Calculations on ZrSnS2Se2 (Cm) ((010)-plane biaxial strain: +3%) with GGA-PBEsol yield a cell volume per atom of 25.6 Å^3/atom.
Calculations on Ba2ZnO3 (P-3m1) with SevenNet-l3i5 (machine-learned potential) yield a cell volume per atom of 17.6 Å^3/atom. Measurements on Ba2ZnO3 (C2/c) find a volume of 17.36 Å³/atom (diffraction).
With PET-OMat-S (machine-learned potential), we obtain for HT-TiPtGe (Pnma) (-1.5% biaxial strain in the (001) plane) a cell volume per atom of 15.6 Å^3/atom.
With MS1, we obtain for V2PdAu (P4/mmm) a cell volume per atom of 14.3 Å^3/atom.
Calculations on CaTiN2 (Pmmn) with r²SCAN yield a cell volume per atom of 13.4 Å^3/atom. In the lab, CaTiN2 (Pmmn) shows a volume of 13.41 Å³/atom (293 K, diffraction).
Calculations on TiMo3Se7Te (P3m1) with GFN1-xTB (tight binding) (remark: doubtful: it relaxed to a cell whose proportions differ from the given one's by over 8%) yield a cell volume per atom of 19.9 Å^3/atom.
With r²SCAN, we obtain for Ta2W5 (C2/m) ((001)-plane biaxial strain: +3%) a cell volume per atom of 17.0 Å^3/atom.
With rev-vdW-DF2, we obtain for Re2SnS6 (P3m1) a cell volume per atom of 19.4 Å^3/atom.
With HSE06, we obtain for La4PtO8 (Cmmm) a cell volume per atom of 14.4 Å^3/atom.
With r²SCAN, we obtain for NbCr3Al2C2 (P3m1) a cell volume per atom of 11.8 Å^3/atom.
With r²SCAN, we obtain for ordered Si1.5Sn0.5C (P3m1) ((0001)-plane biaxial strain: +0.75%) a cell volume per atom of 15.5 Å^3/atom.
Calculations on CsHSb2MoO9 (P21/c) with PET-OMat-S (machine-learned potential) yield a cell volume per atom of 17.0 Å^3/atom.
With r²SCAN, we obtain for LaCo2B2 (I4/mmm) (ε_[001] = +1.5%, uniaxial) a cell volume per atom of 13.3 Å^3/atom.
With HSE06, we obtain for SnCd3SeTe3 (Amm2) a cell volume per atom of 33.0 Å^3/atom.
Calculations on Zr2Cr2CN3 (Imm2) ((001)-layered antiferromagnetic order) with GGA-PBEsol yield a cell volume per atom of 10.4 Å^3/atom.
Calculations on Zr3ReAl3Si2 (P-62m) with SevenNet-l3i5 (machine-learned potential) yield a cell volume per atom of 17.4 Å^3/atom.
Calculations on Ni3Au6Sn2Bi (P3m1) with HSE03 yield a cell volume per atom of 18.4 Å^3/atom.
Calculations on ordered Mg0.2Hg0.8S (P3m1) (ε_[1-100] = -1%, uniaxial) with r²SCAN yield a cell volume per atom of 25.4 Å^3/atom.
With r2SCAN+rVV10, we obtain for γ-PbGe4O9 a cell volume per atom of 12.6 Å^3/atom. As measured, it has a volume of 12.59 Å³/atom (diffraction).
With PET-OMAD-S+D3(BJ) (machine-learned potential), we obtain for Sr3V2O8 (C2) ((001)-plane biaxial strain: +1.6%) a cell volume per atom of 13.7 Å^3/atom. As measured, unstrained Sr3V2O8 (R-3m) has a volume of 14.10 Å³/atom (diffraction).
With GGA-PBEsol, we obtain for WNi2Si3 (Pmc21) ((100)-plane biaxial strain: +1.5%) a cell volume per atom of 12.9 Å^3/atom.
Calculations on ordered TaW0.5Mo2.5 (I4/mmm) with PET-MAD-S 1.6 (machine-learned potential) yield a cell volume per atom of 16.3 Å^3/atom.
Calculations on LiCd2GaS4 (I-4) (+4.5% biaxial strain in the (001) plane) with r²SCAN yield a cell volume per atom of 23.0 Å^3/atom.
Calculations on LiNbCoAl (F-43m) with PET-OMat-S (machine-learned potential) yield a cell volume per atom of 13.3 Å^3/atom.